Fe$_{5}$Ni in P4/mmm, tetragonal by LDA (remark: not the ground state) -> net magnetic moment μ 2.1 μ_B/atom
LiMgPdSn-type CrFeCoGa by OFR2 (remark: doubtful: the cells may be in different spin or electronic states, so their differences needn't come from the stated change) -> net magnetic moment μ 1.7 μ_B/atom; vs observed: saturation moment per atom = 0.5175 μB (cubic quaternary Heusler, LiMgPdSn type, 8 K, magnetisation isotherm)
α-Sr$_{2}$VO$_{4}$ in I4/mmm, tetragonal, +2% biaxial strain in the (001) plane by r2SCAN+SOC -> net magnetic moment μ 0.1 μ_B/atom
CsNaMoCl$_{6}$ in P312, trigonal, +2.4% biaxial strain in the (0001) plane by GGA-PBEsol -> net magnetic moment μ 0.2 μ_B/atom
Mn2WCo3Pt3Ni3 in P-1 by LDA -> net magnetic moment μ 0.9 μ_B/atom
stannite-type Cu$_{2}$MnSnS$_{4}$, +0.5% biaxial strain in the (110) plane by GGA-PBEsol -> net magnetic moment μ 0.6 μ_B/atom; vs observed: unstrained Cu2MnSnS4 (I-42m): saturation moment per atom = 0.5875 μB (in a saturating field, 1.4 K, vibrating-sample magnetometry)
Mo2Ru3Ni in P-6m2, +6.75% shear strain between [11-20] and [1-100] by r²SCAN -> net magnetic moment μ 0.1 μ_B/atom
Fe5Ir in Cmmm by GGA-PBEsol -> net magnetic moment μ 2.1 μ_B/atom
BaSrFe2C6 in Fm-3m by PBEsol+SOC -> net magnetic moment μ 0.5 μ_B/atom
MnIr in Cmmm, orthorhombic by PBEsol+SOC (remark: not the ground state) -> net magnetic moment μ 0.7 μ_B/atom
Mn$_{3}$HgS$_{3}$Te in Pmm2, orthorhombic, on the lattice of Mg3HgS3Te by r²SCAN -> net magnetic moment μ 1.9 μ_B/atom
Sc2IrCo in Fm-3m by SCAN+rVV10 -> net magnetic moment μ 0.1 μ_B/atom
TaRuCoMg in F$\bar{4}$3m, cubic, on the lattice of TaRuCoZn by HISS -> net magnetic moment μ 0.0 μ_B/atom
Zr$_{2}$TiCo$_{6}$Ge$_{3}$ in Immm, orthorhombic by r²SCAN -> net magnetic moment μ 0.5 μ_B/atom
rhombohedral LaFeO3 in R-3c, -2.4% biaxial strain in the (0001) plane by vdW-DF-C09 -> net magnetic moment μ 0.6 μ_B/atom; vs observed: unstrained LaFeO3 (orthorhombic perovskite, Pnma): saturation moment per atom = 0.0088 μB (single crystal, in a saturating field, weak ferromagnetic moment of canted antiferromagnet, bulk)
Na$_{2}$MnSnSTe$_{3}$ in Cm, monoclinic by optB88-vdW -> net magnetic moment μ 0.5 μ_B/atom
NiNbVO$_{6}$ in P1, triclinic by r²SCAN -> net magnetic moment μ 0.2 μ_B/atom
CuAgCoBr$_{4}$ in I$\bar{4}$, tetragonal, +1.5% uniaxial strain along [110] by r2SCAN+rVV10 -> net magnetic moment μ 0.4 μ_B/atom
Ba$_{2}$Fe$_{2}$OSe$_{2}$F$_{2}$ in I4/mmm, tetragonal by HSE -> net magnetic moment μ 0.9 μ_B/atom
BaMn$_{2}$Bi$_{2}$ in I4/mmm, tetragonal, at 1 GPa by r²SCAN -> net magnetic moment μ 0.0 μ_B/atom
Ti2CuPd5 in I4/mmm, -3.6% biaxial strain in the (001) plane by HSE -> net magnetic moment μ 0.2 μ_B/atom
corundum-type V2O3 in R-3c by TASK -> net magnetic moment μ 0.8 μ_B/atom
Ga2 Mo1 Sc2 V1 in P-4m2, no. 115 by r²SCAN (remark: doubtful) -> net magnetic moment μ 0.1 μ_B/atom
VFeSb in P6$_{3}$/mmc, hexagonal by r²SCAN (remark: doubtful: the cells may be in different spin or electronic states, so their differences needn't come from the stated change) -> net magnetic moment μ 0.8 μ_B/atom
ScTiMn$_{4}$ in F$\bar{4}$3m, cubic by LDA (VWN) (remark: doubtful) -> net magnetic moment μ 0.6 μ_B/atom
V$_{2}$Se$_{5}$ in P2$_{1}$/m, monoclinic by HSE06+D3(BJ) -> net magnetic moment μ 0.2 μ_B/atom
Mo$_{2}$InGaO$_{6}$ in Pm, monoclinic by PBEsol+SOC -> net magnetic moment μ 0.4 μ_B/atom
Mn2BiSe in C2/m by GGA-PBEsol -> net magnetic moment μ 2.0 μ_B/atom
Mn$_{3}$FeAl$_{4}$ in P4/mmm, tetragonal, +1.5% biaxial strain in the (110) plane by v2-sregTM -> net magnetic moment μ 0.8 μ_B/atom
RuNi$_{4}$ in R$\bar{3}$m, rhombohedral by PBEsol+SOC (remark: doubtful) -> net magnetic moment μ 0.4 μ_B/atom
Cu$_{2}$CoI$_{4}$ in I$\bar{4}$2m, tetragonal by TASK -> net magnetic moment μ 0.0 μ_B/atom
Ti$_{2}$PdAu in Fm$\bar{3}$m, cubic, on the lattice of Sc2PdAu by TM -> net magnetic moment μ 0.6 μ_B/atom